Simulation summary

At the PET-MAD-S 1.6 (machine-learned potential) level, a (010) slab of monoclinic SnSi2CGe2 (space group Cm, no. 8) (5.5 Å thick) shows a surface energy σ of 1.01 J/m^2.

At the DFT (LDA) level, a 2D form of monoclinic NbScS4 (space group P2/m, no. 10) (layer count 2) shows a computed energy gap of 0.00 eV.

At the optB86b-vdW level, a (10-11) slab of trigonal Cd2CaSb2 (space group P-3m1, no. 164) (14.2 Å thick) (remark: doubtful: it includes the strain energy of another functional's geometry) shows a surface energy σ of 0.69 J/m^2.

At the r²SCAN+rVV10 level, a 2D form of 1T-HfS2 (space group P-3m1, no. 164) (layer count 2) shows an IP of 6.66 eV.

According to optB88-vdW, a neutral C vacancy (next to 3 Nb and 3 Ti) in TiNb3Al2C2 (space group P3m1) (32-atom cell, from the pure elements) (remark: doubtful: it includes the strain energy of another functional's geometry) has a defect formation enthalpy ΔH_f of 3.24 eV.

At the DFT-r2SCAN level, monoclinic Y2ScLuO6 (space group Cm, no. 8) shows an average high-frequency dielectric constant of 3.937 and a directionally averaged long-wavelength refractive index of 1.984.

According to vdW-DF-cx, tetragonal RuTiBa2O6 (space group P4/mmm, no. 123) has a D(E) averaged from about 0.4 eV below to about 0.4 eV above E_F of 0.356 states/eV per atom, a degree of spin polarisation around E_F of 4.42 % and a max. atomic spin moment m_s of 0.395 μB.

At the DFT-PBEsol level, a neutral Al-on-Ga antisite defect in monoclinic Al2Ga (space group C2/c, no. 15) (supercell of 36 atoms, under gallium-rich conditions) shows a defect formation enthalpy ΔH_f of -0.08 eV.

At the PBEsol+D3(BJ) level, orthorhombic BaCsI3 (space group Pnma, no. 62) (remark: doubtful: it includes the strain energy of another functional's geometry) shows a formation energy of -2.07 eV per atom.

According to revPBE+D3(BJ), a neutral B vacancy (next to 3 As and 1 Sb) in rhombohedral B2AsSb (space group R3m, no. 160) (28-atom supercell) has a computed largest energy gap near the Fermi level of 0.769 eV and a computed E_LUMO − E_HOMO of 0.000 eV.

According to PBE+D3, a neutral Ga vacancy (site 2 of 2) in 2H ε-GaSe (biaxial ε_∥ = -0.75% on (0001), 32 atoms/cell) (remark: doubtful) has a total magnetization of the cell of 0.358 μB and a max. atomic spin moment m_s of 0.052 μB.

According to DFT (LDA), the (101) surface of CoPtSi4 (space group P4/mmm) (12.8 Å film) has a D(E) averaged from about 0.2 eV below to about 0.2 eV above E_F of 0.266 states/eV per atom.

Experimentally, Li3Bi (Fm-3m) has an ionisation energy of 3.6 eV (photoemissive threshold). According to DFT-PBEsol, the (0001) surface of Li3Bi (space group P63/mmc) (8.5 Å film) has an IP of 3.11 eV.

According to SevenNet-0+D3(BJ) (machine-learned potential), monoclinic H4MgCdO4 (space group C2/m, no. 12) has an atomic volume of 9.0 Å3/atom.

At the DFT-PBE level, a neutral Mg-on-Al antisite defect in rhombohedral MgGaAlO4 (space group R3m, no. 160) (28-atom supercell) shows a total magnetization of the cell of 0.955 μB and a max. atomic spin moment m_s of 0.073 μB.

Experiment gives ZnGeN2 (Pna21) a volume of 11.40 Å³/atom (diffraction). According to PET-OMat-S+D3(BJ) (machine-learned potential), rhombohedral ZnGeN2 (space group R3m, no. 160) has an atomic volume of 11.7 Å3/atom.